| crystal | symmetry | system | theory | remark | theoretical band-gap energy [eV] | experimental value |
|---|---|---|---|---|---|---|
| CaTe | F-43m | - | HSE06 | - | 3.85 | CaTe (Fm-3m): optical gap 4.1 eV |
| Ga2 O3 | Ia3̄, no. 206 | at a pressure of 6 GPa | HSE06 | - | 4.57 | Ga2 O3 (C2/m) at ambient pressure: band gap 4.9 eV (bulk) |
| InGa4P2Sb3 | R3m | on the lattice of InGa4P2As3 | rev-vdW-DF2 | - | 0.00 | - |
| Al2 Co4 Nb1 Ni2 Ti3 | Cm, no. 8 | - | vdW-DF-cx | - | 0.00 | - |
| F6 Li2 Ti1 | P3̄1m, no. 162 | +3.38% [0001]/[11̄00] shear strain | WC | - | 4.71 | - |
| B8 MgTe | - | - | AM05 | - | 0.84 | MgTe (F-43m): band gap 3.6 eV |
| Al5 As3 Sb2 | R3m, no. 160 | in the Ga₅As₃Sb₂ lattice | HSE06 | - | 1.37 | - |
| Sr2InO4 | I4/mmm | - | HSE06 | - | 0.00 | - |
| Mg2BeS3 | Cc | - | SCAN0 | - | 5.37 | - |
| B3 Ga1 N4 | Pm, no. 6 | in the ScB₃N₄ lattice | HSE06 | - | 2.82 | - |
| Ge3 Pt2 Ti1 | Pm, no. 6 | in the HfPt₂Ge₃ lattice | r2SCAN+SOC | - | 0.00 | - |
| K4 Ni1 Se4 Zn1 | C2/m, no. 12 | - | r2SCAN | - | 0.52 | - |
| Sc4Sb3Se | Pm-3m | - | HSE12s | - | 0.00 | - |
| F6 Ge4 S1 | R3, no. 146 | at a pressure of 4.5 GPa | mTASK | - | 4.01 | - |
| RbCaSbBr6 | P312 | - | LDA | doubtful: it relaxed to a cell whose proportions differ from the given one's by over 8% | 2.69 | - |
| gamma-MoC | P-6m2 | - | OFR2 | - | 0.00 | MoC (NaCl type, Fm-3m): band gap 0 eV (a metal, no gap) |
| Fe1 O1 Pd1 Te1 | P4/nmm, no. 129 | - | PBEsol | - | 0.00 | - |
| Ba3 O1 S3 Se1 Si1 | R3m, no. 160 | - | DD-r2SCANH | - | 4.57 | - |
| Ge2 Hg1 Pd1 Y1 | F222, no. 22 | - | HSE06 | - | 0.00 | - |
| Cu5 Si1 | P6̄2m, no. 189 | - | MN12-SX | - | 0.00 | - |
| Cu2HgBrCl2I | P1 | -0.8% biaxial strain in the (001) plane | PBEsol | - | 0.35 | - |
| Au1 Pd1 Zn1 | I4mm, no. 107 | +2.25% (001) biaxial strain, out-of-plane dimension fixed | HSE06 | - | 0.00 | - |
| MgSiO₃ ilmenite | - | +4.5% axial strain along [0001] at fixed cross-section | N12-SX | - | 8.08 | unstrained MgSiO3 (enstatite, Pbca): band gap 8.8 eV (300 K, normal-incidence specular reflectance) |
| Ga1 In4 P3 Sb2 | Imm2, no. 44 | - | HSE06 | - | 0.42 | - |